Computed values

When rock-salt columbium carbide [Fm-3m, #225] ((001) plane strained biaxially by -0.8%) is calculated with DFT (LDA), the lowest optical phonon at the zone centre (negative if imaginary) is 539.9 cm⁻¹.

We ran DFT (LDA) on PdNi3Ge2Si2 [Pm, #6] ((100) biaxial strain, ε_∥ = +2.4%, ε_⊥ = 0) and found that its density of states within about 0.2 eV of the Fermi level is 0.304 states/eV per atom and its mean in-plane stress, positive in tension is 7.702 GPa.

We ran vdW-DF-C09 on cubic lead(II) titanate (Pmmm prior to relaxation) and found that its shear modulus (Hill average) is 104.6 GPa, its Young's modulus (Hill average) is 266.1 GPa, its Poisson's ratio (Hill average) is 0.272, its longitudinal speed of sound in a polycrystal is 6.360 km/s and its transverse speed of sound in a polycrystal is 3.561 km/s. In the lab, PbTiO3 (P4mm) shows a Young's modulus of 81 GPa (298 K). In the lab, PbTiO3 (tetragonal perovskite, P4mm) shows a Poisson's ratio of 0.2.

We ran PET-MAD-S 1.6 (machine-learned potential) on CaIn [Pm-3m, #221] (+2% [111] uniaxial strain) and found that its energy relative to the unstrained cell is 2.831 meV/atom and its uniaxial stress, positive in tension is 1.532 GPa.

When CoPt2Al [R3m] (on the lattice of CoPt2Ni) is calculated with DFT-PBEsol, the Drude plasma energy (along c) is 3.680 eV, the resistivity times mean free path, ρλ (mean over directions) is 8.063 10⁻¹⁶ Ω m², the resistivity times mean free path, ρλ (in the basal plane) is 6.232 10⁻¹⁶ Ω m² and the resistivity times mean free path, ρλ (along c) is 19.55 10⁻¹⁶ Ω m².

When MgHg4S5 [I-4] (+1.5% uniaxial strain along [110]) is calculated with DFT (r2SCAN), the energy relative to the unstrained cell is 0.612 meV/atom and the uniaxial stress, positive in tension is 0.548 GPa.

When Ga3AlN4 [P3m1] (-1% uniaxial strain along [0001]) is calculated with GFN1-xTB (tight binding), the volume is 12.7 Å³/atom.

When HgZnSe2 [C2/m, #12] is calculated with DFT (LDA), the density of states within about 0.2 eV of the Fermi level is 0.406 states/eV per atom.

When GaBP2 [P3m1, #156] (+1% [0001] uniaxial strain) is calculated with PET-MAD-S 1.6 (machine-learned potential) (remark: without LO-TO splitting), the highest zone-center phonon frequency is 701 cm-1.

When K3InCl6 [Fm-3m, #225] is calculated with PET-OMat-S+D3(BJ) (machine-learned potential), the volume is 31.7 Å³/atom. As measured, K3InCl6 (P21/c) has a volume of 27.65 Å³/atom (295 K, diffraction).

We ran PBE+D3(BJ) on WMoSSe3 [Pmn21] (-0.5% biaxial strain in the (010) plane) and found that its lattice constant a is 3.228 Å, its lattice constant b is 12.65 Å, its lattice constant c is 5.586 Å, its density is 7.990 g/cm³, its mean distance to the nearest neighbour is 2.484 Å and its shortest distance from W to its first shell of neighbours is 2.523 Å.

We ran PBE+D3(BJ) on Hf3V2Se8Te2 [P3m1, #156] (-0.75% [1-100] uniaxial strain) and found that its density of states within about 0.4 eV of the Fermi level is 0.482 states/eV per atom, its spin polarisation near the Fermi level is 54.05 %, its largest spin moment on one atom is 1.328 μB, its energy relative to the unstrained cell is 0.329 meV/atom and its uniaxial stress, positive in tension is -0.590 GPa.

When TiO2 (titanium(IV) oxide) [P42/nmc, #137] is calculated with DFT-PBEsol, the lowest optical phonon at the zone centre (negative if imaginary) is -102.0 cm⁻¹.

When SnSSe [Cm] is calculated with HSE06@PBE, the theoretical band gap is 1.11 eV. Experiment gives SnSSe (alloy, P-3m1) a band gap of 1.59 eV (nanostructure, diffuse reflectance).

We ran PBE+D3(BJ) on rock-salt sodium bromide [Fm-3m, #225] and found that its mean electron effective mass is 0.31 m_e.

We ran PET-MAD-S 1.6 (machine-learned potential) on Ga4NP2As [R3m] and found that its formation energy is -0.32 eV/atom.

When cinnabar (mercury(II) sulfide) [P3221, #154] ((0001) biaxial strain, ε_∥ = -3%, ε_⊥ = 0) is calculated with GW (G0W0 from PBE), the theoretical band gap is 1.58 eV. When unstrained HgS (hexagonal, P3121) is measured, the band gap is 2.0 eV (300 K).

We ran DFT (r2SCAN) on Pb2HfTiO6 [R3m, #160] (remark: doubtful: it includes the strain energy of another functional's geometry) and found that its energy relative to the Imm2 structure is -0.31 meV/atom.

When cubic perovskite barium metastannate (P4mm symmetry prior to optimization) is calculated with DFT-PBE (remark: doubtful), the shear modulus (Hill average) is 86.28 GPa, the Young's modulus (Hill average) is 208.5 GPa, the elastic constant C11 is 226.0 GPa, the elastic constant C12 is 65.69 GPa, the elastic constant C44 is 90.63 GPa and the Poisson's ratio (Hill average) is 0.208. Experiment gives it a shear modulus of 99.9 GPa (polycrystal, 95% dense, ultrasonic pulse-echo), a Young's modulus of 244 GPa (ceramic, 298 K, 95% dense) and a Poisson's ratio of 0.221 (polycrystal, 95% dense, ultrasonic pulse-echo).

When Au3In3N2Sb2 [P4mm] (at 0.5 GPa) is calculated with DFT-PBEsol, the lattice constant a is 4.298 Å, the lattice constant c is 10.81 Å, the density is 10.03 g/cm³, the mean distance to the nearest neighbour is 2.378 Å, the shortest distance from Sb to its first shell of neighbours is 3.028 Å and the longest distance from Sb to its first shell of neighbours is 3.794 Å.

When SrCdSn2O6 [R3] is calculated with MACE-MPA-0 (machine-learned potential), the formation energy is -1.98 eV/atom.

When LiCaN [Pnma] (+2% biaxial strain in the (001) plane) is calculated with DFT (r2SCAN), the theoretical smallest direct gap is 1.881 eV.

When NaLiCrO4 [Cmcm] (+4.5% shear strain between [001] and [100]) is calculated with optB88-vdW, the energy relative to the unstrained cell is 2.353 meV/atom and the shear stress is 1.313 GPa.

We ran DFT-PBE on AgSn3 [Pm-3m] and found that its volume is 25.5 Å³/atom.